crystal & space group & theory & result & measured \\
\hline
BaCaPa2O7 & I-4m2 & r2SCAN + spin-orbit coupling & r2SCAN gap with the coupling 3.09 eV & - \\
MnFe$_2$Pd$_9$ & P4/mmm, tetragonal & DFT (r2SCAN) & bulk modulus 179 GPa & - \\
Mg$_4$GeSi & R$\bar{3}$m, rhombohedral & r2SCAN + spin-orbit coupling & valence split off energy 0.12 eV; valence spin splitting 0.00 meV; valence spin splitting coefficient α 0.00 eV Å; conduction spin splitting 0.00 meV; conduction spin splitting coefficient α 0.00 eV Å & - \\
Ca$_3$AgAl$_3$ & C2/m, monoclinic & DFT (r2SCAN) & reflectance (450 nm) 55 %; reflectance (550 nm) 61 %; reflectance (633 nm) 61 %; reflectance (650 nm) 62 % & - \\
Hf$_2$ON$_2$ & P1, triclinic & r2SCAN shifted to the HSE06 gap & onset of direct absorption at 1 per μm 3.69 eV; calculated onset above band gap 0.56 eV; onset of direct absorption at 10 per μm 4.23 eV; direct absorption at 589 nm 0.00 per μm; efficiency of an ideal solar cell 0.5 μm thick by direct absorption 0.9 % & - \\
C$_{12}$H$_{14}$N$_2$O & P$\bar{1}$, triclinic & r2SCAN+rVV10 & field gradient Vzz (O) -16.9 ×10²¹ V/m²; field gradient's asymmetry (O) 0.25; quadrupole coupling size (O) 10.4 MHz; highest NQR line (O) 3.10 MHz & - \\
YSc2Ru & Cmcm & DFT (r2SCAN) & mean Bader basin volume (Y) 20.7 Å³; mean Bader basin volume (Sc) 17.3 Å³; mean Bader basin volume (Ru) 37.2 Å³ & - \\
C4H8N2O4 & Pbca & r2SCAN+rVV10 & volume 8.0 Å³/atom & volume = 8.38 Å³/atom (120 K, diffraction) \\
Sr2AgAu6Ge & C2/m & DFT (r2SCAN) & mean Bader basin volume (Sr) 20.1 Å³; mean Bader basin volume (Ag) 21.1 Å³; mean Bader basin volume (Au) 26.2 Å³; mean Bader basin volume (Ge) 18.1 Å³ & - \\
K$_3$Y(PO$_4$)$_2$ & P$\bar{3}$m1, trigonal & DFT (r2SCAN) & electron mass (in the ab plane) 0.52 m_e; electron mass (along c) 0.50 m_e & - \\
La$_4$CuZnRh$_2$O$_{12}$ & P$\bar{1}$, triclinic & hybrid DFT (HSE06) & calculated band gap 0.97 eV & - \\
RbNaCuBr$_4$ & P$\bar{1}$, triclinic & hybrid DFT (HSE06) & calculated least direct gap 1.85 eV & - \\
V$_2$Mo$_2$C$_3$ & C2/m, monoclinic & DFT (r2SCAN) & volume 10.6 Å³/atom & - \\
BiMgGaS$_4$ & Imma, orthorhombic & DFT (r2SCAN) & hole mass (along c) 0.31 m_e; hole mass (along a) 0.89 m_e; hole mass (along b) 1.6 m_e & - \\
FeNi$_2$Pd$_5$ & Pbam, orthorhombic & DFT (r2SCAN) & volume 13.7 Å³/atom & - \\
ZnMnS$_2$ & R3m, rhombohedral & DFT (r2SCAN) & electron density of states mass 2.4 m_e; effective density of conduction states at 300 K 9.4e+19 per cm³; distance to the next conduction band of its spin 0.07 eV; hole mass 1.1 m_e; hole density of states mass 2.1 m_e; effective density of valence states at 300 K 7.4e+19 per cm³ & - \\
Sc$_3$Cu$_3$Zn$_8$ & Immm, orthorhombic & DFT (r2SCAN) & states at the Fermi level 0.58 per eV per atom & - \\
MnCo$_3$ & Pm$\bar{3}$m, cubic & r2SCAN + spin-orbit coupling & spin magnetisation 2.23 T & Co0.75Mn0.25 (alloy, Fm-3m): saturation moment per atom = 0.5 μB (magnetisation) \\
RbClF$_4$ & I4/mcm, tetragonal & DFT (r2SCAN) & volume 18.7 Å³/atom & - \\
CsRbIn$_2$Cl$_4$ & P2/m, monoclinic & r2SCAN+rVV10 shifted to the HSE06 gap & refractive index at long wavelengths 1.85; electronic permittivity 3.43; refractive index at 589 nm 1.91; birefringence at long wavelengths 0.008; birefringence at 589 nm 0.004; Abbe number 18 & - \\
hydronium hydrogen sulfate & P2$_1$/c, monoclinic & r2SCAN + spin-orbit coupling & valence spin splitting 0.00 meV; valence spin splitting coefficient α 0.00 eV Å; conduction spin splitting 0.00 meV; conduction spin splitting coefficient α 0.00 eV Å & - \\
FePt$_5$Ag$_2$ & I4/mmm, tetragonal & DFT (r2SCAN) & sizes of spin moments (with spin-orbit coupling, Fe) 3.52 μB; net spin moment (with spin-orbit coupling) 4.94 μB per formula unit & - \\
Ti$_3$Si & I$\bar{4}$, tetragonal & DFT (r2SCAN) & states at the Fermi level per eV per atom of its element (Ti 3d) 1.03; states at the Fermi level per eV per atom of its element (Si 3p) 0.13 & - \\
Cu$_3$SiS$_4$ & I$\bar{4}$2m, tetragonal & DFT (r2SCAN) & states at the Fermi level per eV per atom of its element (Cu 3d) 1.02; states at the Fermi level per eV per atom of its element (Si 3p) 0.053; states at the Fermi level per eV per atom of its element (S 3p) 0.82 & - \\
RbPdPS$_4$ & I4/mcm, tetragonal & r2SCAN+rVV10 & formation energy -0.73 eV/atom & - \\
Ti4NbN4 & I4/m & DFT (r2SCAN) & nearest neighbours (Ti–N) 2.07 Å; nearest neighbours (Nb–N) 2.16 Å & - \\
Ba$_2$AlBiAs & P2$_1$/m, monoclinic & r2SCAN+rVV10 & mean interband ε2 from 800 to 2500 nm 5.5 & - \\
RaPtAsO6 & P312 & DFT (r2SCAN) & nearest neighbours (As–O) 1.85 Å; nearest neighbours (Pt–O) 1.98 Å; nearest neighbours (Ra–O) 2.75 Å & - \\
RbCu2(CN)3·H2O & P21/c & r2SCAN+rVV10 & calculated band gap 2.41 eV & - \\
CeRu3Si2 & P6/mmm & DFT (r2SCAN) & magnetic moment 0.07 μB/atom & - \\
Nd$_2$Ni$_2$Al & Immm, orthorhombic & DFT (r2SCAN) & width of hyperbolic range 0.00 eV; mean interband ε2 from 800 to 2500 nm 42 & - \\
Ag$_2$CuF$_4$ & Cmmm, orthorhombic & r2SCAN + spin-orbit coupling & spin magnetisation 0.10 T & - \\